First-principles data

Compound & Symmetry & Case & Functional & Remark & Result & measured \\
\hline
Pt2AgIn & P4/mmm & - & DFT (LDA) & - & mean atomic volume 16.0 A^3/atom & - \\
TiZn$_{2}$Si & P4/mmm & +1% biaxial strain in the (001) plane & rSCAN & - & electronic density of states near the Fermi level (within about 0.2 eV) 0.280 states/eV per atom; mean Fermi velocity ⟨v$_{F}$⟩ 6.589 10⁵ m/s; elastic strain energy 2.048 meV per atom; avg. in-plane stress (+ = tension) 2.653 GPa & - \\
InSc$_{2}$Zr & P4/mmm & - & SOGGA & - & electronic density of states near the Fermi level (within about 0.2 eV) 0.950 states/eV per atom; mean Fermi velocity ⟨v$_{F}$⟩ 2.837 10⁵ m/s & - \\
Zn$_{4}$SSe$_{3}$ & P3m1 & at 6 GPa & DFT-r2SCAN & - & lowest zone-centre optic mode frequency (negative when imaginary) 41.14 1/cm & - \\
KTl$_{2}$TaO$_{4}$ & Cm & -1.5% biaxial strain in the (001) plane, other dimensions held & DD-RSH-CAM & - & calculated band gap E$_{g}$ 4.60 eV & - \\
InB$_{3}$P$_{2}$As$_{2}$ & Amm2 & - & DFT-r2SCAN & - & E$_{form}$ 0.12 eV per atom & - \\
InGaBi$_{2}$S$_{2}$ & Cm & - & rVV10 & - & E$_{form}$ -0.38 eV per atom & - \\
HfTaNbC$_{2}$ & Imm2 & -1% biaxial strain in the (001) plane & MACE-MPA-0 (machine-learned potential) & - & lowest zone-centre optic mode frequency (negative when imaginary) 112.7 1/cm & - \\
alpha-Ti & P6$_{3}$/mmc & +1% biaxial strain in the (10-10) plane & DFT-r2SCAN & - & electronic density of states near the Fermi level (within about 0.2 eV) 0.960 states/eV per atom; mean Fermi velocity ⟨v$_{F}$⟩ 3.032 10⁵ m/s; polarization-averaged intraband plasma energy 3.835 eV; direction-averaged ρλ 12.15 10⁻¹⁶ Ω m²; elastic strain energy 2.240 meV per atom; avg. in-plane stress (+ = tension) 1.968 GPa & unstrained Ti (P63/mmc): plasma energy = 2.52 eV (Drude fit by eye to infrared optical constants) \\
HfNb$_{3}$AuIn & P1 & - & HSE12s & - & calculated band gap E$_{g}$ 0.00 eV & - \\
GeSbTe3 & P21/m & - & SCAN & doubtful: it includes the strain energy of another functional's geometry & E$_{form}$ -0.04 eV per atom & - \\
Pt$_{3}$Cd & R-3m & - & MS-PBEl & - & mean atomic volume 15.8 A^3/atom & - \\
Y$_{2}$W$_{2}$S$_{9}$ & P-1 & - & HISS & - & calculated band gap E$_{g}$ 1.32 eV & - \\
Be3ZnSe4 & P-43m & - & GFN1-xTB (tight binding) & - & mean atomic volume 18.7 A^3/atom & - \\
Cu$_{2}$HgSnSe$_{2}$Te$_{2}$ & Fmm2 & - & r²SCAN+rVV10 & - & mean atomic volume 27.0 A^3/atom & - \\
Sr$_{4}$SbCl$_{5}$ & Immm & - & DFT-PBEsol & - & polycrystalline transverse sound velocity 2.092 km s⁻¹; Θ$_{D}$ (elastic) 219.8 K & - \\
TaWTiRu & F-43m & - & DFT-PBEsol & - & elastic stiffness coefficient c$_{44}$ 72.96 GPa; Hill-averaged Poisson ratio 0.347; polycrystalline P-wave velocity 5.086 km s⁻¹; polycrystalline transverse sound velocity 2.462 km s⁻¹; Θ$_{D}$ (elastic) 331.9 K & - \\
Sn$_{2}$Ge$_{5}$C & Cmm2 & - & PET-OMat-S (machine-learned potential) & - & mean atomic volume 23.3 A^3/atom & - \\
LaLuO$_{3}$ & Pnma & -1% uniaxial strain along [100] & HSEsol & - & calculated smallest direct gap 6.235 eV & unstrained LaLuO3 (perovskite, Pnma): optical gap = 5.6 eV \\
Pb$_{5}$Se$_{4}$Te & R-3m & - & GFN1-xTB (tight binding) & - & bulk modulus K 97 GPa & - \\
Nb$_{4}$SiC$_{2}$Sb & P-6m2 & - & DFT-r2SCAN & - & E$_{form}$ -0.56 eV per atom & - \\
In$_{2}$SnSi$_{3}$O$_{11}$ & P1 & - & r²SCAN+D3(BJ) & - & theoretical density 4.255 g cm⁻³; average nearest-neighbor distance 1.746 angstrom; cell parameter a 5.332 angstrom; b 5.333 angstrom; c-axis lattice parameter 9.344 angstrom; In-site bond length averaged over the 5 nearest neighbours 2.101 angstrom & - \\
MgHgZnTe3 & Pmm2 & - & DFT-PBEsol & without LO-TO splitting & highest Γ-point phonon frequency 288 1/cm & - \\
NiF$_{3}$ & Pm-3m & - & SevenNet-l3i5 (machine-learned potential) & - & mean atomic volume 14.0 A^3/atom & - \\